Computed values

trigonal Al3 As3 In1 P1 (P3m1); hybrid DFT (HSE06); computed Eg (direct) 1.836 eV
InAlS2 (C2/m), (110) surface, 10.1 Å film; hybrid DFT (HSE06); computed Eg (direct) 0.922 eV
Mg2SnSiAs4 (I-4), (100) surface, 6.0 Å film; hybrid DFT (HSE06); computed Eg (direct) 1.842 eV
ScInAlN3 (C2/c); HISS; computed Eg (direct) 3.738 eV; directionally averaged hole effective mass (harmonic mean) 0.581 m₀
pyrite-type ZnO2, (001) surface plane, slab thickness = 9.8 Å; TM; computed Eg (direct) 2.306 eV
Sn3S4Se2 (R3), sheet, 3 layers; HISS; computed Eg (direct) 2.252 eV; directionally averaged hole effective mass (harmonic mean) 0.505 m₀
orthorhombic ordered Cd0.2Hg0.8Te (Imm2), (010) surface plane, slab thickness = 11.5 Å; DFT (PBEsol); computed Eg (direct) 0.640 eV [experimental value: bulk Cd0.2Hg0.8Te (alloy, F-43m): band gap = 0.16 eV (298 K, optical absorption)]
monoclinic Se2 Te1 (C2/m), two-dimensional structure, N = 3 layers; HSE06+D3; computed Eg (direct) 2.016 eV
monoclinic Cu1 In1 Y4 (P2_1/m), (010) surface plane, slab thickness = 3.5 Å; hybrid DFT (HSE06) (remark: doubtful: the gap is so narrow that the bands may be crossed or inverted); computed Eg (direct) 0.064 eV
trigonal Cd1 Mg1 Te4 Zn2 (P3m1), (11-20) surface plane, slab thickness = 6.6 Å; hybrid DFT (HSE06); computed Eg (direct) 2.979 eV
scheelite-type CsTcO4 (I4_1/a); SOGGA; computed Eg (direct) 3.962 eV
α-NaVO3; r2SCAN+D3(BJ); computed Eg (direct) 3.635 eV [experimental value: band gap = 3.1 eV (powder, 295 K, diffuse reflectance)]
trigonal Br6 Hg1 Rb1 Sc1 (P312), (11-20) surface plane, slab thickness = 7.1 Å; DFT (r2SCAN); computed Eg (direct) 3.037 eV
Al2O3 (C2/c), (010) surface, 8.6 Å film; DFT (PBEsol); computed Eg (direct) 3.499 eV [experimental value: bulk Al2O3 (hR10, R-3c): band gap = 8.7 eV (ceramic, >99% purity)]
orthorhombic Ga1 In4 P4 Sb1 (Imm2), (010) surface plane, slab thickness = 4.2 Å; hybrid DFT (HSE06); computed Eg (direct) 1.249 eV
trigonal Cl6 Cs1 Hg1 Tl1 (P312); r2SCAN+rVV10; computed Eg (direct) 2.527 eV
KTaO3 (R-3), (11-20) surface, 10.9 Å film; HISS; computed Eg (direct) 6.805 eV [experimental value: bulk KTaO3 (Pm-3m): smallest direct gap = 4.15 eV (295 K, spectroscopic ellipsometry)]
hexagonal Pb1 Se1 (P6_3/mmc), (10-10) surface plane, slab thickness = 7.3 Å; HSE12+SOC; computed Eg (direct) 1.070 eV [experimental value: bulk Pb1 Se1 (rocksalt, Fm-3m): smallest direct gap = 0.29 eV (300 K)]
orthorhombic Cl1 Cs1 O2 (Cmcm), (100) surface plane, slab thickness = 6.5 Å; hybrid DFT (HSE06); computed Eg (direct) 4.450 eV
Sr5SnSe6 (C2/m); DFT (r2SCAN); computed Eg (direct) 2.658 eV
K2Hg2AsSb (P3m1), (11-20) surface, 9.3 Å film; hybrid DFT (HSE06); computed Eg (direct) 1.462 eV
trigonal Cd2 Mg1 S1 Te2 (P3m1), (11-20) surface plane, slab thickness = 8.8 Å; SG4; computed Eg (direct) 1.708 eV
rhombohedral F6 Mg1 Pb1 (R-3); r2SCAN+SOC; computed Eg (direct) 4.087 eV
rhombohedral Ca1 La2 O6 Zr1 (R-3), (11-20) surface plane, slab thickness = 11.9 Å; HISS+SOC; computed Eg (direct) 5.479 eV
rhombohedral Hf1 I6 Na2 (R-3); GW (G0W0@r2SCAN); computed Eg (direct) 4.090 eV
monoclinic Lu1 O4 Y1 (Cm), (010) surface plane, slab thickness = 3.6 Å; HSEsol+SOC; computed Eg (direct) 4.146 eV
trigonal I3 K2 Rb1 (P-3m1), (10-10) surface plane, slab thickness = 13.1 Å; HSE03; computed Eg (direct) 3.317 eV
γ-PdCl2 (P21/c), sheet, 1 layer; hybrid DFT (HSE06); computed Eg (direct) 2.721 eV; directionally averaged hole effective mass (harmonic mean) 1.269 m₀
Ba2Ag2S2Se (C2/m), (001) surface, 11.9 Å film; hybrid DFT (HSE06); computed Eg (direct) 2.195 eV
tetragonal Nb1 O4 Zr1 (I4_1md), (110) surface plane, slab thickness = 9.6 Å; DFT (r2SCAN); computed Eg (direct) 0.346 eV
orthorhombic Cd1 Mg1 Te3 Zn1 (Imm2); hybrid DFT (HSE06); computed Eg (direct) 2.128 eV
monoclinic Cd1 In1 Li1 Se3 (Cm); r2SCAN+SOC; computed Eg (direct) 1.469 eV